| formula | symmetry | case | functional | remark | enthalpy of formation [eV per atom] | measured |
|---|---|---|---|---|---|---|
| BaMoBiO$_{6}$ | P312, no. 149 | - | rMS-RPBEl | - | -1.7 | - |
| Hf$_{3}$TiRh$_{4}$Bi$_{4}$ | P$\bar{4}$3m, no. 215 | - | PET-OMat-S (machine-learned potential) | - | -0.6 | - |
| CaO | Cmcm, no. 63 | - | PBEsol+D3(BJ) | - | -3.2 | CaO (Fm-3m): formation enthalpy = -635.09 kJ/mol |
| TiPdSi$_{2}$ | Pmn2$_{1}$, no. 31 | - | DFT (LDA) | doubtful: it includes the strain energy of another functional's geometry | -0.6 | - |
| Ti$_{2}$Ag | I4/mmm, no. 139 | - | BEEF-vdW | - | 0.0 | formation enthalpy = -6.901 kJ/mol (powder, direct synthesis calorimetry) |
| MgHfIrGa | F$\bar{4}$3m, no. 216 | - | RPA@r2SCAN | - | -0.6 | - |
| W3Mo3Al2 | Pmm2 | - | DFT-HSE06 | doubtful: it includes the strain energy of another functional's geometry | -0.1 | - |
| Be$_{2}$TeO | Cmmm, no. 65 | - | DFT-PBEsol | - | -1.2 | - |
| Cd2Zn3Al | R-3m | - | DFT-HSE06 | - | 0.1 | - |
| Ag$_{2}$NiSnS$_{4}$ | Fmm2, no. 42 | - | PET-OMat-S (machine-learned potential) | - | -0.2 | - |
| Ag2HgSnSe4 | I-42m | - | WC | doubtful: it includes the strain energy of another functional's geometry | -0.2 | - |
| GaAl$_{7}$N$_{4}$Sb$_{4}$ | R3m, no. 160 | - | PET-OMAD-S (machine-learned potential) | - | -0.5 | - |
| AgCl6IrRb2 | P-3m1, #164 | - | DFT (LDA) | doubtful: it includes the strain energy of another functional's geometry | -1.2 | - |
| Ca$_{2}$TeF$_{2}$ | I4/mmm, no. 139 | - | DFT-HSE06 | doubtful: it includes the strain energy of another functional's geometry | -3.1 | - |
| In$_{4}$AlN$_{3}$Sb$_{2}$ | Cm, no. 8 | - | DFT-PBEsol | - | 0.0 | - |
| Sc6YBiO12 | R-3 | - | MACE-MPA-0 (machine-learned potential) | - | -3.3 | - |
| GeSi$_{5}$ | Cmc2$_{1}$, no. 36 | - | DFT-r2SCAN | - | 0.1 | - |
| MoPb2 | I4/mcm | - | DFT-r2SCAN | - | 0.4 | - |
| Ta$_{2}$Nb$_{2}$GeSi | P4mm, no. 99 | - | DFT-HSE06 | - | -0.5 | - |
| In2Ga3N4Sb | R3m | - | DFT-PBEsol | - | -0.1 | - |
| LaScO$_{2}$Te | I4mm, no. 107 | - | DFT-PBEsol | - | -2.9 | - |
| ZrCu$_{2}$ | Cmcm, no. 63 | - | MACE-MPA-0 (machine-learned potential) | - | -0.1 | - |
| WTi2Ru5 | Fmm2 | - | PET-OMAD-S (machine-learned potential) | - | -0.2 | - |
| SrZn$_{2}$Ge$_{2}$ | C2/m, no. 12 | - | SCAN | doubtful: it includes the strain energy of another functional's geometry | -0.4 | - |
| Ge$_{3}$Ga$_{3}$Sb$_{3}$Se$_{2}$S | P31m, no. 157 | - | SevenNet-0+D3(BJ) (machine-learned potential) | - | -0.3 | - |
| RbBr$_{3}$ | P$\bar{1}$, no. 2 | - | DFT-r2SCAN | - | -1.2 | RbBr3 (Pnma): formation enthalpy = -100 kcal/mol, or -1.084 eV/atom (298 K) |
| NaAgGa$_{2}$O$_{4}$ | R$\bar{3}$m, no. 166 | periodic 2/2 multilayer | MACE-MPA-0 (machine-learned potential) | - | -1.5 | - |
| SrMgYWO$_{6}$ | Cm, no. 8 | - | DFT-PBEsol | - | -2.7 | - |
| B19 MoPt | - | - | rVV10 | - | -0.3 | - |
| RbPCl6 | C2/m | - | RPA@r2SCAN | doubtful: it includes the strain energy of another functional's geometry | -1.1 | - |
| BaLa$_{2}$Zn$_{2}$ | Cmmm, no. 65 | - | DFT-r2SCAN | - | -0.2 | - |
| Ti$_{3}$N$_{2}$O$_{3}$ | Cmcm, no. 63 | - | DFT-HSE06 | - | -2.5 | - |